compound; space group; method; result; expt.
triclinic WO3; P-1; HSE06; "calculated minimum direct energy gap 2.99 eV; calculated energy gap including spin-orbit interaction 2.96 eV; calculated minimum direct band gap with spin-orbit coupling 2.96 eV"; band gap = 2.6 eV (δ (triclinic), before transition to ε phase near -40 C), band gap = 2.75 eV (triclinic delta)
orthorhombic NbVW2; Immm; r2SCAN; "CIELAB lightness L* 80; redness (a*) 2; colour coordinate b* 2; C* (CIELAB color) 3"; -
Mg3Ru2RhSn3; P-62m; r2SCAN; "Mg–Rh nearest-neighbor distance 2.61 Å; Mg–Ru nearest-neighbor distance 2.74 Å; Rh–Sn nearest-neighbor distance 2.84 Å"; -
monoclinic K2ThCl8; C2/m; r²SCAN+rVV10 shifted to the HSE06 gap; "index of refraction along b at a wavelength of 589 nm 1.60; principal refractive index at 589 nm (20° from a) 1.61; 589 nm refractive index for polarization 45° off the c-axis 1.86"; -